wurtzite CdO (P63mc) / r2SCAN / bulk modulus K 101 GPa; vs experimental value: CdO (Fm-3m): bulk modulus 147 GPa (powder, high-pressure X-ray diffraction)
hexagonal WSSe (P-6m2), ordered, space group P-6m2, 7% unlike pairs / GFN1-xTB (tight binding) / V/N 18 Å3/atom
SiGe7 (Pmm2), +1.5% shear strain between [100] and [010] / MACE-MPA-0 (machine-learned potential) (remark: without LO-TO splitting) / highest optical phonon frequency at Γ 346 1/cm
monoclinic YScTa2O8 (P2), +1.5% biaxial strain in (001), no Poisson relaxation / PBEsol / E_strained − E_unstrained 5.322 meV/atom / mean in-plane stress σ∥ (positive = tensile) 5.070 GPa
monoclinic Pb3Zr2TiO9 (Pm) / PBE (remark: doubtful: it includes the strain energy of another functional's geometry) / E_form -2.5 eV/atom
Y2ScInN4 (R3m), +1.5% shear strain between [1-100] and [0001] / PBEsol (remark: doubtful) / conduction-band effective mass 0.37 m_e
Ge2N2O (Cmc21), +2% biaxial strain in the (100) plane / PBE (remark: doubtful) / harmonic mean of the directional hole effective masses 1.753 m_e / E_strained − E_unstrained 6.684 meV/atom
monoclinic Si2CGe (Cm), +2% [100] uniaxial strain / LDA / calculated Eg 0.0 eV